Calculated properties

| Crystal | Space group | Case | Theory | Remark | Result | observed |
|---|---|---|---|---|---|---|
| V₇Cr | I4/mmm | - | HSE06 hybrid DFT | - | theoretical Eg 0.00 eV | - |
| LiRhNiGa | F-43m | - | DFT (PBEsol) | - | D_calc 8.234 g/cm3; ⟨dNN⟩ 2.499 angstrom; unit-cell parameter a 5.771 angstrom; mean distance d_avg of the 8 nearest atoms from the Rh site 2.499 angstrom | - |
| silver antimony disulfide | R3̄m | - | DFT (PBEsol) | - | ΔEf -0.19 eV atom⁻¹ | AgSbS2 (phase not stated): formation enthalpy -103 kJ/mol (298 K, EMF) |
| MgAl₂GeO₆ | P3̄m1 | - | r2SCANh | - | theoretical Eg 1.51 eV | - |
| MnP-type vanadium(II) sulfide | - | - | DFT (PBEsol) | - | volume per atom 13.0 Å³/atom | volume 14.11 Å³/atom (diffraction) |
| Pd₂Au₅AgHg | P1̄ | P-1 order with 100% unlike pairs | r2SCAN-L | doubtful: it includes the strain energy of another functional's geometry | ΔEf -0.06 eV atom⁻¹ | - |
| VAlO₃ | P6₃/mmc | spins up-down-up-down | r2SCAN meta-GGA | - | magnetization M 0.00 μB per atom | - |
| Ba₃FeTa₂O₉ | P3̄m1 | -3% biaxial strain in the (0001) plane | DFT (PBEsol) | - | theoretical Eg 0.00 eV | - |
| Sr₄Ti₃O₁₀ | I4/mmm | +1.5% shear strain between [110] and [001] | r2SCAN meta-GGA | - | theoretical lowest direct bandgap 2.598 eV | - |
| In₃Ga₄Sb₃As₄ | R3m | - | DFT (PBEsol) | - | volume per atom 27.6 Å³/atom | - |
| Sc₂MoO₆ | I4̄2m | - | mTASK | - | theoretical Eg 4.35 eV | - |
| TiNi4Al5 | P4/mmm | +1% biaxial strain in the (001) plane | HSE12 | - | DOS near EF (about ±0.2 eV) 0.242 states/eV per atom | - |